Simulation summary

| Formula | Symmetry | Case | Method | Remark | Result | experiment |
|---|---|---|---|---|---|---|
| MgSn3O4 | I4mm | sheet, 1 layer | vdW-DF-C09 | doubtful | valence band maximum below the vacuum level 5.11 eV | - |
| Bi3SbTe6 | Cm | sheet, 2 layers | r²SCAN+D3(BJ) | - | calculated E_g^dir 0.809 eV | - |
| cubic CdS | F-43m | - | PET-OMAD-S (machine-learned potential) | - | Hill shear modulus 16.51 GPa; VRH Young's modulus 45.38 GPa; C11 72.12 GPa; C12 53.97 GPa; C44 24.64 GPa; Hill-averaged Poisson ratio 0.374 | CdS (P63mc): shear modulus = 15 GPa, Young's modulus = 42 GPa, Poisson's ratio = 0.364 (isotropic average of measured elastic constants) |
| α-LiAlO2 | - | (11-20)-oriented surface, 5.6 Å film | PBEsol | - | nearest-neighbor distance averaged over all atoms 1.844 Å; z_max − z_min of the slab's atomic positions 4.251 Å; minimum nearest-neighbour distance 1.766 Å | - |
| diamond cubic Si | Fd-3m | (111) surface, 6.3 Å film, hydrogen-capped | PBE | - | distance between the slab's top and bottom atomic planes, not counting H 3.883 Å; closest contact distance among atoms other than hydrogen 2.359 Å | - |
| ordered Hg0.8Zn0.2Te | R3m | (11-20)-oriented surface, 6.8 Å film | r2SCAN | - | electron affinity 4.02 eV | - |
| Al2GaNP2 | P3m1 | (11-20)-oriented surface, 5.5 Å film | HSE03 | - | calculated band gap 1.28 eV | - |
| Ca2Sb | I4/mmm | (1 0 0)-oriented surface, 4.7 Å film | PBE | - | electron affinity 1.22 eV | - |
| InY2AlN4 | P3m1 | (11-20)-oriented surface, 3.6 Å film | HSE06@PBE | - | calculated E_g^dir 2.408 eV | - |
| Na2Cu4S3 | C2/m | neutral V(S) defect (site 3 of 3), 36-atom cell, from the pure elements | LDA | doubtful: it includes the strain energy of another functional's geometry | ΔE_f 2.88 eV | - |
| MgTaNbO6 | P-421m | (1 0 0)-oriented surface, 4.7 Å film | HSE06@PBE | - | electron affinity 4.19 eV | - |
| Si2GeN4 | P21/m | neutral Ge(i) defect, 28-atom cell, from the pure elements | MACE-MPA-0 (machine-learned potential) | - | ΔE_f 3.94 eV | - |
| WMoS2Se2 | Pm | - | r²SCAN+D3(BJ) | - | cell volume per atom 19.2 Å³ per atom | - |
| NaLiSiH6 | F-43m | (1 1 0)-oriented surface, 7.5 Å film | r2SCAN | - | surface energy γ 0.42 J/m^2 | - |
| Cu2O | Pn-3m | (111) surface, 4.9 Å film | revPBE | - | valence band maximum below the vacuum level 4.98 eV | ionisation energy = 5.78 eV ((111) face, 90 K, 6 eV laser photoemission) |
| PdSeS | P21/c | (0 0 1)-oriented surface, 8.4 Å film | PBE | doubtful: it includes the strain energy of another functional's geometry | surface energy γ 0.50 J/m^2 | - |